Relaxed structures from a DFT study of Sc on Mo's site in MoSe2 (P63/mmc)

They can include metastable forms and reference structures, such as a clean host or a free molecule. Learned potentials proposed many of the starting structures, and made any amorphous part.

A periodic cell (Mo17ScSe36, charge -1, net moment 2 μB), relaxed in DD-RSH-CAM:
54
Lattice="9.916 0 0 4.958 8.5875 0 0 0 13.0926" pbc="T T T"
Se 1.748 0.898 1.605
Se 4.982 0.945 1.608
Se 8.199 0.917 1.6
Se 6.604 3.823 1.638
Se 9.916 3.921 1.593
Se 8.289 6.672 1.601
Se 11.553 6.702 1.608
Se 3.276 3.806 1.662
Se 4.959 6.702 1.659
Mo 3.378 1.852 3.27
Mo 6.572 1.912 3.27
Sc 9.905 1.917 3.271
Mo 4.944 4.771 3.27
Mo 8.226 4.811 3.27
Mo 11.542 4.857 3.27
Mo 6.696 7.578 3.27
Mo 9.914 7.632 3.27
Mo 13.159 7.611 3.27
Se 1.749 0.897 4.935
Se 4.982 0.943 4.931
Se 8.199 0.915 4.94
Se 3.276 3.806 4.878
Se 6.604 3.823 4.901
Se 9.916 3.92 4.947
Se 4.959 6.701 4.881
Se 8.29 6.671 4.939
Se 11.554 6.701 4.932
Se 3.306 1.908 8.178
Se 6.612 1.909 8.178
Se 9.917 1.909 8.177
Se 4.956 4.771 8.177
Se 8.263 4.77 8.178
Se 11.569 4.771 8.177
Se 6.611 7.633 8.179
Se 9.917 7.635 8.18
Se 13.222 7.635 8.177
Mo 1.658 0.958 9.816
Mo 4.963 0.96 9.816
Mo 8.269 0.959 9.816
Mo 3.309 3.82 9.816
Mo 6.613 3.821 9.816
Mo 9.921 3.821 9.816
Mo 4.962 6.683 9.816
Mo 8.267 6.682 9.816
Mo 11.574 6.683 9.816
Se 3.305 1.908 11.454
Se 6.612 1.909 11.454
Se 9.918 1.908 11.455
Se 4.956 4.771 11.454
Se 8.263 4.77 11.453
Se 11.57 4.771 11.454
Se 6.611 7.633 11.453
Se 9.918 7.633 11.452
Se 13.222 7.634 11.454

A periodic cell (Mo17ScSe36, charge -2, net moment 1 μB), relaxed in DD-RSH-CAM with forces of up to 0.20 eV/Å left:
54
Lattice="9.916 0 0 4.958 8.5875 0 0 0 13.0926" pbc="T T T"
Se 1.732 0.901 1.592
Se 4.94 0.949 1.616
Se 8.171 0.904 1.617
Se 3.303 3.82 1.645
Se 6.62 3.814 1.65
Se 9.905 3.916 1.582
Se 8.285 6.685 1.599
Se 11.544 6.667 1.619
Se 4.957 6.707 1.66
Mo 3.343 1.907 3.271
Mo 6.541 1.885 3.27
Sc 9.93 1.931 3.27
Mo 4.959 4.779 3.271
Mo 8.238 4.845 3.271
Mo 11.58 4.802 3.27
Mo 6.691 7.58 3.271
Mo 9.898 7.625 3.271
Mo 13.144 7.594 3.27
Se 1.732 0.901 4.949
Se 4.94 0.947 4.925
Se 8.173 0.904 4.922
Se 3.303 3.821 4.896
Se 6.62 3.813 4.891
Se 4.958 6.706 4.882
Se 8.285 6.684 4.943
Se 11.545 6.666 4.921
Se 9.905 3.914 4.958
Se 3.306 1.91 8.177
Se 6.611 1.909 8.178
Se 9.916 1.909 8.175
Se 4.959 4.772 8.175
Se 8.263 4.771 8.178
Se 11.569 4.77 8.177
Se 6.61 7.633 8.177
Se 9.916 7.636 8.178
Se 13.221 7.635 8.177
Mo 1.657 0.958 9.816
Mo 4.961 0.96 9.818
Mo 8.268 0.959 9.817
Mo 3.31 3.821 9.816
Mo 6.614 3.821 9.817
Mo 9.92 3.821 9.817
Mo 4.962 6.683 9.817
Mo 8.266 6.682 9.816
Mo 11.574 6.682 9.816
Se 3.304 1.909 11.457
Se 6.612 1.908 11.457
Se 9.917 1.908 11.458
Se 4.959 4.771 11.458
Se 8.263 4.77 11.456
Se 11.57 4.77 11.456
Se 6.611 7.633 11.455
Se 9.917 7.632 11.455
Se 13.222 7.633 11.456

A periodic cell (Mo17ScSe36, charge -3), relaxed in DD-RSH-CAM:
54
Lattice="9.916 0 0 4.958 8.5875 0 0 0 13.0926" pbc="T T T"
Se 1.735 0.92 1.594
Se 8.208 0.923 1.594
Se 4.976 0.953 1.61
Se 9.928 3.909 1.593
Se 8.285 6.694 1.637
Se 11.575 6.698 1.615
Se 3.304 3.817 1.659
Se 6.63 3.822 1.652
Se 4.972 6.694 1.655
Mo 3.366 1.88 3.273
Mo 6.566 1.896 3.272
Sc 9.92 1.907 3.273
Mo 4.967 4.776 3.272
Mo 8.271 4.817 3.272
Mo 11.573 4.833 3.272
Mo 6.654 7.614 3.274
Mo 9.933 7.645 3.273
Mo 13.192 7.601 3.274
Se 4.976 0.952 4.935
Se 3.304 3.817 4.886
Se 6.631 3.822 4.89
Se 4.972 6.693 4.894
Se 8.286 6.693 4.908
Se 11.575 6.697 4.93
Se 1.737 0.919 4.952
Se 8.208 0.922 4.952
Se 9.928 3.906 4.951
Se 3.319 1.916 8.177
Se 6.625 1.916 8.177
Se 9.93 1.918 8.175
Se 4.971 4.779 8.174
Se 8.276 4.778 8.177
Se 11.581 4.778 8.176
Se 6.622 7.64 8.177
Se 9.929 7.643 8.178
Se 13.236 7.644 8.175
Mo 1.67 0.965 9.818
Mo 4.975 0.967 9.82
Mo 8.281 0.966 9.819
Mo 3.323 3.828 9.819
Mo 6.625 3.828 9.819
Mo 9.933 3.829 9.82
Mo 4.974 6.689 9.819
Mo 8.278 6.689 9.819
Mo 11.587 6.69 9.818
Se 3.318 1.915 11.462
Se 6.627 1.915 11.462
Se 9.931 1.916 11.462
Se 4.972 4.778 11.464
Se 8.274 4.778 11.461
Se 11.583 4.779 11.461
Se 6.623 7.641 11.46
Se 9.93 7.64 11.459
Se 13.235 7.642 11.46

A periodic cell (Mo17ScSe36, charge -1), relaxed in DD-RSH-CAM:
54
Lattice="9.916 0 0 4.958 8.5875 0 0 0 13.0926" pbc="T T T"
Se 1.741 0.895 1.614
Se 8.171 0.901 1.607
Se 4.952 0.952 1.627
Se 3.308 3.822 1.642
Se 6.629 3.816 1.647
Se 9.91 3.926 1.619
Se 4.963 6.703 1.648
Se 8.286 6.692 1.607
Se 11.556 6.679 1.621
Mo 3.339 1.901 3.269
Mo 6.555 1.893 3.27
Sc 9.901 1.895 3.269
Mo 4.966 4.779 3.269
Mo 8.258 4.846 3.271
Mo 11.576 4.81 3.271
Mo 6.677 7.589 3.268
Mo 9.911 7.629 3.27
Mo 13.171 7.59 3.269
Se 1.742 0.894 4.922
Se 4.951 0.95 4.913
Se 8.172 0.9 4.932
Se 3.308 3.821 4.897
Se 6.629 3.815 4.893
Se 9.91 3.924 4.922
Se 4.964 6.703 4.89
Se 8.286 6.692 4.932
Se 11.557 6.679 4.918
Se 3.306 1.909 8.178
Se 6.611 1.908 8.178
Se 9.916 1.909 8.178
Se 4.959 4.771 8.178
Se 8.264 4.771 8.178
Se 11.569 4.771 8.177
Se 6.611 7.634 8.179
Se 9.918 7.636 8.179
Se 13.221 7.634 8.178
Mo 1.657 0.959 9.816
Mo 4.962 0.96 9.816
Mo 8.267 0.958 9.816
Mo 3.309 3.821 9.816
Mo 6.615 3.821 9.816
Mo 9.921 3.821 9.816
Mo 4.962 6.684 9.816
Mo 8.268 6.683 9.816
Mo 11.574 6.683 9.816
Se 3.305 1.909 11.455
Se 6.611 1.908 11.455
Se 9.916 1.909 11.455
Se 4.958 4.771 11.454
Se 8.264 4.771 11.453
Se 11.569 4.771 11.454
Se 6.611 7.634 11.454
Se 9.919 7.635 11.454
Se 13.222 7.634 11.455

A periodic cell (Mo17ScSe36, charge +1, net moment 2 μB), relaxed in DD-RSH-CAM:
54
Lattice="9.916 0 0 4.958 8.5875 0 0 0 13.0926" pbc="T T T"
Se 1.745 0.896 1.599
Se 4.965 0.938 1.609
Se 8.192 0.911 1.599
Se 9.913 3.928 1.598
Se 8.283 6.693 1.599
Se 11.557 6.695 1.606
Se 3.288 3.807 1.654
Se 6.625 3.812 1.653
Se 4.961 6.692 1.654
Mo 3.36 1.863 3.273
Mo 6.551 1.873 3.27
Sc 9.913 1.906 3.271
Mo 4.951 4.766 3.272
Mo 11.555 4.844 3.27
Mo 8.264 4.85 3.271
Mo 6.678 7.593 3.272
Mo 9.918 7.635 3.272
Mo 13.159 7.598 3.274
Se 1.741 0.9 4.944
Se 4.963 0.941 4.934
Se 8.191 0.915 4.943
Se 3.286 3.811 4.889
Se 6.625 3.815 4.889
Se 9.912 3.933 4.943
Se 4.96 6.694 4.889
Se 8.283 6.694 4.944
Se 11.556 6.697 4.936
Se 3.306 1.905 8.181
Se 6.611 1.906 8.181
Se 9.917 1.907 8.18
Se 4.958 4.769 8.181
Se 8.264 4.769 8.18
Se 11.569 4.769 8.179
Se 6.612 7.633 8.182
Se 9.917 7.634 8.182
Se 13.222 7.633 8.181
Mo 1.658 0.959 9.816
Mo 4.963 0.96 9.815
Mo 8.268 0.959 9.814
Mo 3.309 3.82 9.814
Mo 6.616 3.821 9.814
Mo 9.921 3.822 9.813
Mo 4.963 6.684 9.814
Mo 8.268 6.684 9.814
Mo 11.574 6.683 9.813
Se 6.611 1.909 11.449
Se 9.915 1.91 11.449
Se 4.957 4.771 11.447
Se 8.264 4.772 11.446
Se 11.566 4.773 11.448
Se 6.61 7.635 11.448
Se 9.917 7.635 11.447
Se 13.22 7.635 11.448
Se 3.304 1.91 11.45

A periodic cell (Mo17ScSe36, net moment 1 μB), relaxed in DD-RSH-CAM with forces of up to 0.12 eV/Å left:
54
Lattice="9.916 0 0 4.958 8.5875 0 0 0 13.0926" pbc="T T T"
Se 1.732 0.899 1.6
Se 4.951 0.946 1.618
Se 8.175 0.903 1.601
Se 3.297 3.818 1.649
Se 6.619 3.813 1.649
Se 9.907 3.914 1.607
Se 8.281 6.69 1.611
Se 11.544 6.685 1.608
Se 4.952 6.703 1.654
Mo 3.344 1.887 3.273
Mo 6.547 1.885 3.274
Sc 9.906 1.891 3.275
Mo 4.955 4.771 3.273
Mo 8.267 4.833 3.273
Mo 11.56 4.824 3.273
Mo 6.671 7.602 3.273
Mo 9.913 7.629 3.273
Mo 13.149 7.593 3.273
Se 1.734 0.897 4.947
Se 4.951 0.944 4.928
Se 8.175 0.901 4.946
Se 3.298 3.818 4.898
Se 6.619 3.812 4.897
Se 9.908 3.914 4.941
Se 4.952 6.702 4.892
Se 8.281 6.689 4.935
Se 11.545 6.684 4.937
Se 3.306 1.909 8.177
Se 6.611 1.908 8.177
Se 9.917 1.908 8.177
Se 4.959 4.772 8.178
Se 8.265 4.771 8.178
Se 11.569 4.771 8.177
Se 6.612 7.634 8.178
Se 9.917 7.635 8.179
Se 13.222 7.634 8.178
Mo 1.658 0.959 9.814
Mo 4.963 0.961 9.814
Mo 8.268 0.959 9.814
Mo 3.31 3.821 9.814
Mo 6.615 3.821 9.814
Mo 9.921 3.821 9.814
Mo 4.963 6.685 9.814
Mo 8.268 6.684 9.814
Mo 11.574 6.684 9.814
Se 8.264 4.772 11.449
Se 11.569 4.772 11.45
Se 9.917 7.635 11.449
Se 3.305 1.91 11.451
Se 6.611 1.91 11.451
Se 9.916 1.909 11.451
Se 4.958 4.772 11.45
Se 6.612 7.635 11.45
Se 13.221 7.635 11.451
